First-principles data

Experiment gives AgFeS2 (I-42d) a volume of 20.04 Å³/atom (diffraction). PET-OMat-S (machine-learned potential) predicts that AgFeS2 [I-4] has a volume of 20.2 Å³ per atom.
DFT-r2SCAN predicts that Au₂AgCo₂Zn₂ [#12] has a volume of 14.6 Å³ per atom.
When CF4 (C2/c) is measured, the volume is 13.28 Å³/atom (diffraction). PET-OMAD-S+D3(BJ) (machine-learned potential) gives CF4 [C2/c] a volume of 14.8 Å³ per atom.
DFT-PBEsol gives In₂Ga₂STe₅ [#8] ((100) biaxial strain, ε = +1.5%) a volume of 32.0 Å³ per atom.
DFT-PBEsol gives NaLi2Ba3SbBi2 [Cm] a volume of 33.1 Å³ per atom.
SevenNet-0 (machine-learned potential) predicts that MnFe₅CoGe [#10] ((100) biaxial strain, ε = +1%) has a volume of 11.8 Å³ per atom.
Experimentally, UGa (Cmcm) has a volume of 21.03 Å³/atom (diffraction). DFT (LDA) gives UGa [#187] a volume of 17.6 Å³ per atom.
DFT-HSE06 gives GaInAl₂N₄ [#12] (ε_[001] = -1.5%, uniaxial) a volume of 9.5 Å³ per atom.
Measurements on MgTe (P63mc) find a volume of 33.00 Å³/atom (diffraction). DFT-PBEsol gives B3 MgTe a volume of 33.4 Å³ per atom.
In the lab, unstrained Tl3AsSe3 (R3m) shows a volume of 28.50 Å³/atom (diffraction). DFT-PBEsol gives Tl₃AsSe₃ [#160] (ε_[1-100] = +1.5%, uniaxial) a volume of 27.9 Å³ per atom.
DFT-r2SCAN predicts that MgFe₂O₃ [#71] has a volume of 9.5 Å³ per atom.
In experiments on C4H9N (P21/c), the volume is 8.10 Å³/atom (170 K, diffraction). HSE06+D3 predicts that C₄H₉N [#14] has a volume of 7.7 Å³ per atom.
DFT-HSE06 predicts that Ga₄SiC₄ [#186] ((0001) biaxial strain, ε = -0.75%) has a volume of 11.7 Å³ per atom.
DFT-r2SCAN predicts that LiIn₂AsS₂ [#119] has a volume of 24.6 Å³ per atom.
vdW-DF2 gives Ga₆AlBN₄As₄ [#1] ((001) biaxial strain, ε = +1.5%) (remark: doubtful: the cells may differ in a second way, such as a distortion that only some of them made, so their differences needn't come from the stated change) a volume of 17.8 Å³ per atom.
PET-OMat-S (machine-learned potential) gives Cd₆BeS₃Te₄ [#160] (under 8 GPa pressure) a volume of 26.0 Å³ per atom.
DFT-r2SCAN gives ScZr₂In₃ [#65] ((010) biaxial strain, ε = -1.2%) a volume of 21.7 Å³ per atom.
DFT-PBEsol predicts that Sc₂AlGaN₄ [#6] (under 10 GPa pressure) has a volume of 11.2 Å³ per atom.
SevenNet-0+D3(BJ) (machine-learned potential) predicts that YGaO₃ [#74] has a volume of 11.2 Å³ per atom.
DFT-PBEsol gives Ca₂LuCo₇P₃ [#119] a volume of 13.9 Å³ per atom.
SOGGA gives Ca6AlSnO2 [Fm-3m] (+1.5% biaxial strain in the (001) plane) a volume of 22.1 Å³ per atom.
DFT-r2SCAN predicts that Ga₆P₂AsSb₃ [#156] ((0001) biaxial strain, ε = +2%) has a volume of 25.7 Å³ per atom.
GFN1-xTB (tight binding) gives In4N3P [Pm] a volume of 19.6 Å³ per atom.
DFT-PBEsol gives MgPt₄PdSb [#123] ((001) biaxial strain, ε = +1.5%) a volume of 16.8 Å³ per atom.